Calculated properties

Compound & Space group & Case & Method & Remark & Computed energy band gap [eV] & measured \\
\hline
WTi$_2$VC$_4$ & C2/m, #12 & (010) surface, 4.5 Å film & HSEsol & - & 0.0 & - \\
CoGe$_2$ & I4/mcm, #140 & - & hybrid DFT (HSE06) & - & 0.0 & CoGe2 (phase not stated): band gap 0 eV (metallic, no gap) \\
NbRh & Pmma, #51 & (110) surface, 6.5 Å film & HSEsol & - & 0.0 & bulk NbRh (L1_0, P4/mmm): band gap 0 eV (a metal, no gap) \\
Cs$_2$AgAuTe$_2$ & P$\bar{6}$m2, #187 & (11$\bar{2}$0) surface, 7.1 Å film & TASK & - & 2.7 & - \\
YMnFeGe$_2$ & F222, #22 & - & v2-sregTM & - & 0.0 & - \\
CdF$_2$ & P4$_2$/mnm, #136 & (110) surface, 7.2 Å film & r2SCAN+SOC & - & 3.4 & bulk CdF2 (Fm-3m): band gap 8.0 eV (approximate value) \\
TiPtPdAu & I$\bar{4}$m2, #119 & (100) surface, 5.9 Å film & hybrid DFT (HSE06) & - & 0.0 & - \\
YNiGe$_2$ & Cmcm, #63 & (100) surface, 10.1 Å film & HSE03 & - & 0.0 & - \\
Li$_2$CuPS$_4$ & Aem2, #39 & - & DFT (r2SCAN) & - & 2.2 & - \\
TaMoSe$_4$ & Cm, #8 & two-dimensional structure, 1 layer & HSE06+D3(BJ) & - & 0.6 & - \\
MgHfBi & P4/nmm, #129 & (100) surface, 10.8 Å film & HISS+SOC & - & 0.0 & - \\
MgSnP$_2$O$_8$ & C2/m, #12 & - & PBEsol+D3(BJ) & - & 3.1 & - \\
CrIr5 & Amm2 & - & hybrid DFT (HSE06) & - & 0.0 & - \\
ZrIrSi & Pnma, #62 & (100) surface, 6.5 Å film & HISS+SOC & - & 0.0 & bulk ZrIrSi (Pnma): band gap 0 eV (a metal, no gap) \\
CeNi$_2$Ge$_2$ & I4/mmm, #139 & (100) surface, 6.1 Å film & PBEsol+SOC & - & 0.0 & bulk CeNi2Ge2 (I4/mmm): band gap 0 eV (a metal, no gap) \\
HfZr$_3$VN$_5$ & I4mm, #107 & (110) surface, 4.5 Å film & hybrid DFT (HSE06) & not the ground state & 0.0 & - \\
HfZr$_2$MoC$_4$ & C2/m, #12 & (010) surface, 6.4 Å film & DFT-PBEsol & - & 0.0 & - \\
Li$_2$TeCl$_6$ & P$\bar{3}$1m, #162 & two-dimensional structure, 2 layers & HISS+SOC & - & 3.7 & - \\
ordered Ge$_{0.25}$Si$_{0.75}$ & Pmmn, #59 & (100) surface, 7.8 Å film, hydrogen-capped & HISS & - & 2.2 & - \\
Cu$_2$SiTe$_3$ & Fdd2, #43 & (010) surface, 12.5 Å film & hybrid DFT (HSE06) & - & 0.5 & - \\
KRhSe2 & R3m & (11-20) surface, 9.6 Å film & mBEEF & - & 0.5 & - \\
Ti$_3$Ir$_2$Ge$_3$ & P$\bar{6}$2m, #189 & (10$\bar{1}$0) surface, 12.2 Å film & hybrid DFT (HSE06) & - & 0.0 & - \\
La$_2$YRhPd$_2$Sn$_3$ & - & thin film exposing the (010) face, about 13 Å thick ({10-10} on the underlying hexagonal axes), with Lu for the outermost La & hybrid DFT (HSE06) & - & 0.0 & - \\
Fe2Ge & - & (110) film, about 11 Å thick, with Mn for the outermost Fe & DFT-PBEsol & - & 0.0 & - \\
NbS$_3$-I & - & - & HSE06+D3(BJ) & - & 1.0 & band gap 1.0 eV (photoconduction edge) \\
Ti$_6$VCrMn$_8$ & I4/mmm, #139 & - & vdW-DF3-opt2 & - & 0.0 & - \\
MgLaSn & I4/mmm, #139 & (100) surface, 6.8 Å film & DFT-PBEsol & - & 0.0 & - \\
Ti$_5$Ge & Cmmm, #65 & (100) surface, 7.8 Å film & HISS & - & 0.0 & - \\
scheelite LaNbO$_4$ & - & (101) surface, 9.7 Å film & hybrid DFT (HSE06) & - & 5.4 & bulk LaNbO4 (monoclinic fergusonite, C2/c): band gap 4.35 eV (powder, UV-vis diffuse reflectance) \\
CsHgBiF$_6$ & P312, #149 & (11$\bar{2}$0) surface, 12.5 Å film & HSE12+SOC & - & 5.5 & - \\
InGaBP$_3$ & Cm, #8 & (010) surface, 7.3 Å film & DFT (r2SCAN) & - & 1.0 & - \\
Pd$_8$SnSb$_2$ & C2/m, #12 & - & DFT (r2SCAN) & - & 0.0 & - \\